DFT results

At the LDA level, Bi4SSeTe4 (space group C2/m) (remark: doubtful: the gap is so narrow that the bands may be crossed or inverted) shows a calculated smallest direct gap of 0.054 eV.

At the PBE level, the (112̄0) facet of InAlN₂ (space group P3m1) (d_slab = 10.0 Å) shows a calculated smallest direct gap of 0.968 eV. In the lab, Al0.5In0.5N (alloy, wurtzite, P63mc) shows an optical gap of 2.56 eV (film, sputtered on sapphire, degenerate n-type 10^20-10^21 cm-3, Burstein-Moss shifted).

According to r²SCAN, In₃Ga₂As₅ (space group Cm) (remark: doubtful: the gap is so narrow that the bands may be crossed or inverted) has a calculated smallest direct gap of 0.058 eV.

At the HSE06 level, a nanosheet of Sb₄AsTe₄Br (space group Cm) (2 ML) shows a calculated smallest direct gap of 0.495 eV.

According to HSE06@PBE, HfZrSeS₅ (space group Pm) has a calculated smallest direct gap of 1.644 eV.

According to PBE, the (1 1 0) facet of chalcopyrite AgAlSe₂ (d_slab = 6.4 Å) has a calculated smallest direct gap of 1.593 eV. Experimentally, bulk AgAlSe2 (chalcopyrite, I-42d) has a band gap of 2.55 eV.

At the PBEsol level, the (1 0 0) facet of PNbS₄ (space group I4̄) (d_slab = 11.3 Å) (remark: doubtful: the cells may differ in a second way, such as a distortion that only some of them made, so their differences needn't come from the stated change) shows a calculated smallest direct gap of 0.956 eV.

At the LDA level, a nanosheet of HfTiS₄ (space group P2/m) (3 ML) shows a calculated smallest direct gap of 0.195 eV.

According to HSE06, the (0 0 1) facet of rock-salt RbBr (space group Fm3̄m) (d_slab = 17.0 Å) has a calculated smallest direct gap of 5.348 eV. Experiment gives bulk RbBr (Fm-3m) a band gap of 7.2 eV.

At the r²SCAN level, the (0 1 0) facet of HfSn₃O₈ (space group Cmmm) (d_slab = 10.3 Å) shows a calculated smallest direct gap of 1.566 eV.

According to LDA, rutile GeO₂ has a calculated smallest direct gap of 1.731 eV. When it is measured, the band gap is 4.68 eV (rutile).

According to HSE06@PBE, the (001) surface of galena (PbS) (space group Fm-3m) (5.9 Å film) has a calculated smallest direct gap of 2.303 eV. Experiment gives bulk PbS (rocksalt, Fm-3m) a smallest direct gap of 0.41 eV (300 K).

According to PBEsol, the (112̄0) facet of 2H-CuInO₂ (d_slab = 8.3 Å) has a calculated smallest direct gap of 0.289 eV.

At the HSE06@PBE level, the (1 1 0) facet of zircon-type ZrSiO₄ (d_slab = 7.0 Å) shows a calculated smallest direct gap of 6.341 eV.

At the PBEsol level, the (112̄0) facet of La₂SSe₂ (space group P6̄m2) (d_slab = 4.6 Å) shows a calculated smallest direct gap of 0.881 eV.

According to HSE06@PBE, the (0 0 1) facet of GeSi₂ (space group C2/m) (13.5 Å thick hydrogen-passivated film) has a calculated smallest direct gap of 1.365 eV.

At the HSE06 level, AgCuI2 (space group P3m1) shows a calculated smallest direct gap of 2.498 eV.

According to PBE, the (0001) surface of 4H-Ge (space group P63/mmc) (13.4 Å film, hydrogen-capped) (remark: doubtful: the gap is so narrow that the bands may be crossed or inverted) has a calculated smallest direct gap of 0.132 eV.

At the revTPSS level, the (0 0 1) facet of cassiterite (SnO₂) (d_slab = 6.4 Å) shows a calculated smallest direct gap of 1.009 eV. As measured, bulk SnO2 (P42/mnm) has a band gap of 3.64 eV.

According to PBE+D3, the (112̄0) facet of CuPt-type InGaAs₂ (d_slab = 6.3 Å) has a calculated smallest direct gap of 0.750 eV. Experiment gives Ga0.5In0.5As (alloy, F-43m) a band gap of 0.72 eV (polycrystal, 300 K, direct, n = 5e16 to 2.5e18 cm-3, photoconductivity).

At the HSE06@PBE level, the (112̄0) facet of Na₂Li₂TeSe (space group R3m) (d_slab = 7.1 Å) shows a calculated smallest direct gap of 2.952 eV.

According to PBE, the (112̄0) facet of Na₃Ag₂Cl₅ (space group R3̄m) (d_slab = 4.0 Å) has a calculated smallest direct gap of 3.043 eV.

At the HSE06@PBE level, a nanosheet of InGaSeTe (space group P3m1) (2 ML) shows a calculated smallest direct gap of 1.007 eV.

According to HSE06@PBE, the (0 0 1) facet of YNbO₄ (space group P2/c) (d_slab = 10.5 Å) has a calculated smallest direct gap of 5.614 eV. As measured, bulk YNbO4 (C2/c) has a band gap of 4.4 eV (transmittance).